Rh
functional: r²SCAN
volume: 14.0 Å³/atom
observed: volume 13.75 Å³/atom (diffraction)

TiBiFe2O6 [R3]
functional: LDA (VWN)
density of states within about 0.2 eV of the Fermi level: 0.821 states/eV per atom
spin polarisation near the Fermi level: 12.06 %
largest spin moment on one atom: 3.414 μB

SnGeSe2, two-dimensional (2D) nanosheet, biaxial in-plane strain ε = +1%
functional: GGA-PBE
calculated band gap: 0.99 eV

CdZnTe2 [P3m1]
functional: GW (G0W0 from LDA)
calculated band gap: 1.43 eV

GaIn3O6 [Pm], +3% uniaxial strain along [100], other dimensions held
functional: HSE06@PBE
calculated band gap: 2.18 eV

Lu2ScTiO6 [I4/m]
functional: HSE06+D3(BJ)-ATM
net magnetic moment: 0.10 μB/atom

BaSr2Ti3O9 [P-3m1], +1% (11-20) biaxial strain
functional: HSE
calculated smallest direct gap: 3.462 eV

TaW2MoP4 [Cm]
functional: PET-OMAD-S (machine-learned potential)
remark: without LO-TO splitting
highest zone-center phonon frequency: 435 cm-1

Ti2SSe3 [P3m1]
functional: GFN1-xTB (tight binding)
remark: doubtful: it relaxed to a cell whose proportions differ from the given one's by over 8%
density of states within about 0.2 eV of the Fermi level: 0.716 states/eV per atom

Ni2TiAl [Fm-3m]
functional: PET-OMat-S (machine-learned potential)
formation energy: -0.63 eV/atom

AlNO4 [P3_221]
functional: GGA-PBEsol
remark: without LO-TO splitting
highest zone-center phonon frequency: 1047 cm-1

Zn4S2SeTe [Pmm2], -2% (010) biaxial strain
functional: GGA-PBEsol
volume: 21.5 Å³/atom

Mg2Cd2S3Se [Cmmm], -2% (010) biaxial strain
functional: GGA-PBE
volume: 19.7 Å³/atom

Zr2N2O [Cc]
functional: r²SCAN
density: 5.822 g/cm³
mean distance to the nearest neighbour: 2.066 Å
lattice constant a: 9.457 Å
lattice constant b: 5.576 Å
lattice constant c: 5.869 Å
β of the conventional cell: 123.4 °

Au [Im-3m]
functional: GGA-PBE
volume: 18.3 Å³/atom
observed: Au (Fm-3m): volume 16.96 Å³/atom (diffraction)

LaYTa2O8 [C2], -1.6% (100) biaxial strain
functional: SevenNet-l3i5 (machine-learned potential)
energy relative to the unstrained cell: 5.128 meV/atom
mean in-plane stress, positive in tension: -3.967 GPa